Calculated properties

Formula  Space group  System  Theory  Remark  Volume [Å3/atom]  experimental value
Ni1 Sn1 Ti1  Amm2  -  SevenNet-l3i5 (machine-learned potential)  -  17  Ni1 Sn1 Ti1 (F-43m): volume 17.44 Å³/atom (diffraction)
Ba4 O10 Ti3  Cmce  [010] axis strained uniaxially by +2.4%  rigid-ion Morse (force field)  doubtful  14  -
cubic CdSe  F-43m  (111) plane strained biaxially by -1.5%  PBE+D3(BJ)  -  28  unstrained CdSe (P63mc): volume 28.05 Å³/atom (diffraction)
SiO2  P6222  +1% uniaxial strain along [0001]  vdW-DF2  -  14  unstrained SiO2 (P6222): volume 13.23 Å³/atom (diffraction)
Al2NAs  P3m1  -  PET-MAD-S 1.6 (machine-learned potential)  -  16  -
Hf3ZrO8  Amm2  -1% uniaxial strain along [001]  MACE-MPA-0 (machine-learned potential)  -  11  -
Mo1 S4 W1  P-6m2  (0001) plane strained biaxially by +1%  GFN1-xTB (tight binding)  doubtful: it relaxed to a cell whose proportions differ from the given one's by over 8%  18  -
alpha-Sr2CrO4  -  -  DFT (LDA)  -  12  Sr2CrO4 (Pna21): volume 14.80 Å³/atom (diffraction)
MgCdSe2  P3m1  -  DFT-PBE  -  28  -
Ga1 Sb3 Te6  Cm  -  PBE+D3(BJ)  -  30  -
Cd2 Mn1 O4  Fmmm  -  MACE-MPA-0 (machine-learned potential)  -  12  -
Hf1 N2 Zr1  P4/mmm  P4/mmm ordering, 67% unlike pairs  DFT-PBEsol  -  12  -
Mo1 S3 Se1 W1  P3m1  (0001) plane strained biaxially by +0.8%  DFT (LDA)  -  18  -
Mg1 Sr1  Pm-3m  -  DFT-PBEsol  -  35  -
Fe6 Ge1 Si1  P4/mmm  (001) plane strained biaxially by -2%  DFT-PBE  -  12  -
C5 Ge1 Si4  Imm2  pressurized to 4 GPa  DFT-PBEsol  -  10  -
omega-phase Zr  -  -  DFT-PBEsol  -  23  Zr (Im-3m): volume 23.72 Å³/atom (diffraction)
L10 FeNi  P4/mmm  -  DFT-PBEsol  -  11  volume 11.49 Å³/atom (diffraction)
F4 Fe1 Ni1  Cmmm  -  PET-OMat-S (machine-learned potential)  -  12  -
Hf3 N2 Ti1  Amm2  [001] axis strained uniaxially by +2.4%  DFT-PBEsol  -  15  -
Al1 Ti1  P-6m2  (0001) plane strained biaxially by +2%  DFT-PBEsol  -  17  -
Al1 Gd1 N3 Sc1  Imm2  -  PET-OMat-S+D3(BJ) (machine-learned potential)  -  12  -
C2 Nb2 Ta1 W1  P3m1  (0001) plane strained biaxially by -3%  MACE-MPA-0 (machine-learned potential)  -  13  -
Pb5 S7 Se1 Zn3  P3m1  -  DFT-PBE  -  29  -